Crystal  Space group  Method  Remark  Highest-frequency Γ mode without LO–TO splitting [cm-1]  lab value
pyrochlore Hf<sub>2</sub>La<sub>2</sub>O<sub>7</sub>  -  B3LYP  without LO-TO splitting  746  highest zone-centre phonon 755 cm⁻¹ (pyrochlore, powder, highest Raman-active mode, F2g, Raman spectroscopy)
wurtzite ZnO  -  PET-OMAD, harmonic, on a structure that the potential relaxed and DFT didn't  without LO-TO splitting  524  highest zone-centre phonon 552 cm⁻¹ (the silent B1 mode, at 10 K, by inelastic neutron scattering, on a single crystal)
tetragonal BiOI  #129  BEEF-vdW  without LO-TO splitting  423  -
Td-WTe<sub>2</sub>  -  LDA  without LO-TO splitting  239  -
B1 RbF  -  GGA-PBEsol  without LO-TO splitting  147  highest zone-centre phonon 156 cm⁻¹ (far-infrared reflection)
Cs2SO4  Pnma  vdW-DF-cx  without LO-TO splitting  1093  -
α-Sn  -  HSEsol  without LO-TO splitting  199  Sn (alpha (diamond cubic), Fd-3m): highest zone-centre phonon 196.7 cm⁻¹ (film, 300 K, Raman mapping)
kyawthuite (BiSbO<sub>4</sub>)  -  RPBE  without LO-TO splitting  691  highest zone-centre phonon 783 cm⁻¹ (powder, Raman)
NaNO<sub>2</sub>  #44  vdW-DF3-opt2  without LO-TO splitting  1312  highest zone-centre phonon 1327 cm⁻¹ (powder, Raman)
rocksalt BaSe  -  B3LYP  without LO-TO splitting  98  highest zone-centre phonon 100 cm⁻¹ (infrared reflection TO mode)
1T-TiSe<sub>2</sub>  -  PET-OMat, harmonic, on a structure that the potential relaxed and DFT didn't  without LO-TO splitting  301  -
cubic SrF2  Fm-3m  r2SCAN-L  without LO-TO splitting  289  highest zone-centre phonon 383 cm⁻¹ (fluorite, 300 K)
perovskite TaKO<sub>3</sub>  -  GGA-PBE  without LO-TO splitting  503  highest zone-centre phonon 543 cm⁻¹ (powder, 300 K, infrared reflectivity)
Sn<sub>4</sub>As<sub>3</sub>  #166  RPBE  without LO-TO splitting  159  Sn4As3 (R3m): highest zone-centre phonon 178 cm⁻¹ (single crystal, polarized Raman)
rocksalt TiN  #225  HSE  without LO-TO splitting  550  -
zincblende AlP  -  r2SCAN+rVV10  without LO-TO splitting  442  zone-centre TO phonon 54.6 meV (300 K)
AlTi4N3  P63/mmc  PET-MAD, harmonic, on a structure that the potential relaxed and DFT didn't  without LO-TO splitting  594  highest zone-centre phonon 592 cm⁻¹ (300 K, Raman scattering)
scheelite SrWO4  I41/a  HSE06+D3  without LO-TO splitting  964  highest zone-centre phonon 921 cm⁻¹ (room-temperature Raman scattering)
spinel Cr<sub>2</sub>HgS<sub>4</sub>  -  AM05  without LO-TO splitting  370  -
geikielite (TiMgO<sub>3</sub>)  #148  rVV10  without LO-TO splitting  687  highest zone-centre phonon 714 cm⁻¹ (powder, 293 K, Raman spectroscopy)
Nb<sub>3</sub>Br<sub>8</sub>  #166  GGA-PBEsol  without LO-TO splitting  310  highest zone-centre phonon 310 cm⁻¹ (300 K, polarized Raman scattering)
rocksalt EuS  #225  HSE06+D3  without LO-TO splitting  190  zone-centre TO phonon 178 cm⁻¹ (300 K)
TiS<sub>3</sub>  #11  optB86b-vdW  without LO-TO splitting  533  highest zone-centre phonon 556 cm⁻¹ (monoclinic, 300 K, Raman spectroscopy)
T′-phase Nd2CuO4  -  vdW-DF2  without LO-TO splitting  475  highest zone-centre phonon 511 cm⁻¹ (tetragonal T' structure, single crystal, infrared reflectivity)
pyrochlore Ti<sub>2</sub>Y<sub>2</sub>O<sub>7</sub>  -  LDA  without LO-TO splitting  792  -
rock-salt NaF  Fm-3m  RPBE  without LO-TO splitting  197  highest zone-centre phonon 250.5 cm⁻¹
zincblende ZnSe  -  rev-vdW-DF2  without LO-TO splitting  201  highest zone-centre phonon 205 cm⁻¹ (zinc blende, powder, 300 K, Raman scattering)
fluorite-type SrCl2  Fm-3m  r2SCAN+D3  without LO-TO splitting  189  -
NdVO4  I41/amd  vdW-DF-cx  without LO-TO splitting  881  highest zone-centre phonon 871 cm⁻¹ (zircon, single crystal, 298 K, A1g, highest Raman-active mode)
AlB2-type MgB<sub>2</sub>  -  r2SCAN+rVV10  without LO-TO splitting  708  -
Bi2Mo2O9  P21/c  PET-MAD, harmonic, on a structure that the potential relaxed and DFT didn't  without LO-TO splitting  893  -
ZrS<sub>3</sub>  #11  vdW-DF3-opt2  without LO-TO splitting  503  highest zone-centre phonon 529 cm⁻¹ (298 K, Ag mode, Raman)